Q: What does r²SCAN+rVV10 give for NaYCl₄ (P1̄)?
A: The volume is 24.3 Å³ per atom.

Q: What does r²SCAN+rVV10 give for the Ba₂CdTe₃(100) surface (Pnma)?
A: The surface energy is 0.56 J/m².

Task: estimate the r²SCAN+rVV10 result for Cs₂Te₂ (Pbam).
Answer: formation energy -1.10 eV per atom

Task: estimate the r²SCAN+rVV10 result for Ag₂SnSe₂S (Cmc2₁).
Answer: calculated least direct gap 0.31 eV

Task: estimate the HSE result for InSbSe (Pnma).
Answer: calculated least direct gap 1.61 eV

Task: estimate the r²SCAN result for åkermanite (Ca₂MgSi₂O₇).
Answer: calculated band gap 5.23 eV
Measurements on Ca2MgSi2O7 (P-421m) find an optical gap of 7.0 eV (roughly, between 10 K and room temperature, from the excitation spectra of Eu²⁺).

Q: What does r²SCAN give for VCo (Pm-3m)?
A: The shear modulus is 74 GPa and the Young's modulus is 197 GPa.

Q: What does r²SCAN+U give for SrAg₂MnV₂O₈ (C2/c) (remark: the magnetic order is undecided)?
A: The largest atomic moment is 4.16 μB, the magnetisation is 0.31 T and the lead of parallel spins over the best other order is 0.0 meV per magnetic atom.

Task: estimate the r²SCAN+U result for Ca₄MgGa₈O₁₇ (C2) (spin-restricted).
Answer: formation energy -2.58 eV per atom

Q: What does r²SCAN give for AgBr₂Cl (Cm)?
A: The formation energy is -0.30 eV per atom.

Q: What does G0W0 with the Wannier-Mott model (from r²SCAN) give for TlSe-type TlInS₂ (I4/mcm) (remark: with the binding by the Wannier-Mott model)?
A: The calculated optical gap by G0W0 and the Bethe-Salpeter equation is 1.92 eV and the energy of the lowest direct exciton by G0W0 and the Bethe-Salpeter equation is 1.92 eV.
Experiment gives TlInS2 (C2/c) a band gap of 2.2 eV (indirect).

Q: What does r²SCAN give for the cubic LaTiO₃(210) surface?
A: The surface energy is 1.36 J/m².